Simulation summary

crystal & space group & case & method & remark & result & experiment \\
\hline
S₄SnTi & Imma & uniaxially strained by +1% along [001] & DFT (PBE) & - & volume 23 Å³/atom & - \\
IrPtNi2Si4 & Pm & - & BLYP & - & density of states within about 0.2 eV of the Fermi level 0.260 states/eV per atom & - \\
Ge₄NbTi & F222 & biaxially strained by -4.5% in the (001) plane, cell otherwise fixed & DFT (PBE) & - & density of states within about 0.2 eV of the Fermi level 0.305 states/eV per atom; energy relative to the unstrained cell 69.56 meV/atom; mean in-plane stress, positive in tension -16.83 GPa & - \\
AlO₆Sc₂Ti & Fm3̄m & - & SevenNet-0 (machine-learned potential) & - & lowest optical phonon at the zone centre (negative if imaginary) -322.7 cm⁻¹ & - \\
CdCl₆Ni₂ & - & ultrathin sheet & PET-OMat-S (machine-learned potential) & - & energy of formation -0.9 eV/atom & - \\
ordered W₀.₅Mo₀.₅SSe & P6̄m2 & -0.5% biaxial strain parallel to (0001) & PBEsol+D3(BJ)-ATM & - & energy relative to the unstrained cell 0.789 meV/atom; mean in-plane stress, positive in tension -1.429 GPa & - \\
Sc3AlN4 & R-3m & - & DFT (PBE) & - & calculated smallest direct gap 1.526 eV & - \\
Al2Se3 & R3 & - & HSE06@PBE & - & calculated smallest direct gap 2.143 eV & Al2Se3 (defect wurtzite, P63mc): band gap 3.1 eV (300 K) \\
HfO₃SZr & Pmm2 & - & MACE-MPA-0+D3(BJ) (machine-learned potential) & - & energy of formation -3.0 eV/atom & - \\
1T-HfS₂ & P3̄m1 & - & PBE+D3(BJ) & without LO-TO splitting & top optical phonon 331 cm-1 & highest zone-centre phonon 337.4 cm⁻¹ (1T, single crystal, 300 K, Raman scattering) \\
TaSiGe2 & P3m1 & - & DFT (PBEsol) & - & density of states within about 0.2 eV of the Fermi level 0.706 states/eV per atom; mean Fermi velocity 2.513 10⁵ m/s & - \\
KLaO2 & R-3m & - & PBEsol+D3(BJ) & - & mean electron mass 0.79 m_e & - \\
GaB4P5 & Cm & - & PET-OMAD-S (machine-learned potential) & - & shear modulus (Hill average) 102.0 GPa; Young's modulus (Hill average) 246.7 GPa; Poisson's ratio (Hill average) 0.209; Vickers hardness (empirical estimate) 15.41 GPa; longitudinal speed of sound in a polycrystal 8.977 km/s; transverse speed of sound in a polycrystal 5.446 km/s & - \\
L10 FePt & P4/mmm & +1.5% biaxial strain in the (001) plane & DFT (PBEsol) & without LO-TO splitting & top optical phonon 237 cm-1 & - \\
FeH₂Zr & Cmmm & - & DFT (PBEsol) & - & energy of formation -0.3 eV/atom & - \\
galena (PbS) & Fm3̄m & - & rVV10 & - & volume 27 Å³/atom & volume 25.91 Å³/atom (150 K, diffraction) \\
cassiterite (O₂Sn) & - & -3% biaxial strain parallel to (001) & PET-OMat-S (machine-learned potential) & without LO-TO splitting & top optical phonon 753 cm-1 & unstrained O2Sn (rutile, P42/mnm): highest zone-centre phonon 782 cm⁻¹ (single crystal, B2g, Raman active) \\
Sc2AlGaO6 & Cm & +2.4% biaxial strain in the (010) plane & DFT (PBE) & - & lattice constant a 12.24 Å; lattice constant b 3.055 Å; lattice constant c 6.562 Å; density 3.996 g/cm³; mean distance to the nearest neighbour 1.958 Å; shortest distance from Ga to its first shell of neighbours 1.868 Å & - \\
ReS₈Ti₃ & P6̄m2 & - & PBE+D3(BJ) & doubtful & density of states within about 0.4 eV of the Fermi level 0.413 states/eV per atom; spin polarisation near the Fermi level 3.05 % & - \\
SnGeS4 & P-3m1 & +2.25% shear strain between [11-20] and [0001] & rev-vdW-DF2 & - & mean distance to the nearest neighbour 2.511 Å; shortest distance from S to its first shell of neighbours 2.465 Å; longest distance from S to its first shell of neighbours 2.565 Å & - \\
O₆PbSrTi₂ & P6̄m2 & - & HSE06 hybrid DFT & - & calculated smallest direct gap 3.121 eV & - \\
Ba₂CeCrS₆ & P4/mmm & - & PET-OMat-S (machine-learned potential) & - & energy of formation -1.4 eV/atom & - \\
PbSiGe2 & P-4m2 & - & PET-OMAD-S (machine-learned potential) & without LO-TO splitting & top optical phonon 346 cm-1 & - \\
GaS & - & ultrathin sheet & PW91 & - & ionization energy 6.3 eV & - \\